Task: estimate the DFT (r2SCAN) result for fluorite-type PtGa2 [Fm-3m] (in the unit cell of PtAl2).
Answer: bulk modulus K 145 GPa

Q: What does MACE-MPA-0 (machine-learned potential) give for Zr3Sc [Pm-3m]?
A: The longitudinal sound speed in the polycrystalline material is 4.475 km s⁻¹, the transverse wave speed cT in a polycrystalline solid is 2.361 km s⁻¹ and the θD from elastic constants is 275.8 K.

Q: What does MACE-MPA-0 (machine-learned potential) give for MgZn4CuO6 [P3m1] (remark: without LO-TO splitting)?
A: The maximum zone-center phonon frequency (no LO-TO splitting) is 523 cm^-1.

Task: estimate the DFT-PBEsol result for InAlB2N4 [R3m].
Answer: arithmetic mean of the Voigt and Reuss shear moduli 49.39 GPa, Young's modulus (Voigt–Reuss–Hill average) 137.7 GPa, second-order elastic constant C11 253.7 GPa, second-order elastic constant C12 233.4 GPa and second-order elastic constant C13 101.4 GPa

Q: What does DFT-PBE give for CdZnTe2 [R3m]?
A: The relative energy E_rel (reference: P-4m2 structure) is 7.23 meV/atom.

Task: estimate the DFT (LDA) result for MgCdZn3Se5 [R3m] (remark: doubtful: it includes the strain energy of another functional's geometry).
Answer: formation energy from the elements -0.71 eV per atom

Q: What does MEAM (force field) give for MnFe2Co3 [Cmmm]?
A: The bulk modulus K is 201 GPa.

Task: estimate the DFT (r2SCAN) result for Mn2PtNi5 [P4/mmm].
Answer: formation energy from the elements -0.28 eV per atom

Q: What does Stillinger-Weber (force field) give for Zn5S3Se2 [Cm] (+2% uniaxial strain along [001])?
A: The atomic volume is 21.2 Å³ per atom.

Task: estimate the DFT-PBE result for Li2CdZnP2 [R3m] (-4.5% uniaxial strain along [1-100]).
Answer: mean transverse normal strain 0.997 %

In the lab, CaSiN2 (orthorhombic, Pbca) shows an optical gap of 4.16 eV (approximate value, diffuse reflection spectrum).
Q: What does DFT-PBEsol give for CaSiN2 [P-6m2]?
A: The calculated band gap is 0.00 eV.

Task: estimate the PET-OMAD-S (machine-learned potential) result for GaB2N2Sb [P3m1] (remark: without LO-TO splitting).
Answer: maximum zone-center phonon frequency (no LO-TO splitting) 1066 cm^-1

Q: What does MS2 give for a sheet of HfSiTe?
A: The work function φ is 4.78 eV.

Task: estimate the LAK result for IrNiSi2 [Pmn21].
Answer: average DOS within approximately ±0.2 eV of the Fermi level 0.149 states/eV per atom

Q: What does DFT (r2SCAN) give for Na3AgO [Pm-3m] (biaxial ε∥ = -2.4%, (001) plane)?
A: The atomic volume is 18.6 Å³ per atom.

Task: estimate the MACE-MPA-0 (machine-learned potential) result for SrTi2SnO6 [P4/mmm].
Answer: second-order elastic constant C44 85.91 GPa

Task: estimate the DFT-PBE result for AsTaO4 [Cmmm] (started as Cmmm).
Answer: atomic volume 12.4 Å³ per atom

Q: What does DFT-PBE give for Sr2HfTiO6 [P4/mbm]?
A: The atomic volume is 13.1 Å³ per atom.

Q: What does optB88-vdW+U give for Cd2Zn2SeSTe2 [P3m1]?
A: The electron band mass is 0.09 m_e.

Q: What does DFT-PBEsol give for GeSi2O6 [C222] (at 9 GPa)?
A: The lattice parameter a is 5.033 Å, the lattice constant b is 8.602 Å, the lattice constant c is 5.640 Å, the volumetric mass density is 3.058 g cm⁻³, the mean nearest-neighbor separation is 1.607 Å and the shortest Ge nearest-neighbour distance is 1.713 Å.

Q: What does PBE+D3 give for Sn2S3Se [Ima2] (remark: doubtful)?
A: The reciprocal of the direction-averaged inverse hole effective mass is 0.827 m_e.

Q: What does DFT-PBE give for Li2TaSbO6 [R3]?
A: The θD from elastic constants is 592.4 K.

In the lab, Ta2O5 (Amm2) at ambient pressure shows a band gap of 4.0 eV (powder, diffuse reflectance).
Task: estimate the HSE06@PBE result for Ta2O5 [Pmmn] (pressurized to 6 GPa).
Answer: calculated minimum direct band gap 4.544 eV

Q: What does PBE+D3(BJ) give for MoSeTe [P-6m2] (biaxial ε∥ = +1%, (0001) plane)?
A: The E_strain is 2.387 meV/atom and the average of the two in-plane principal stresses (tension taken as positive) is 1.821 GPa.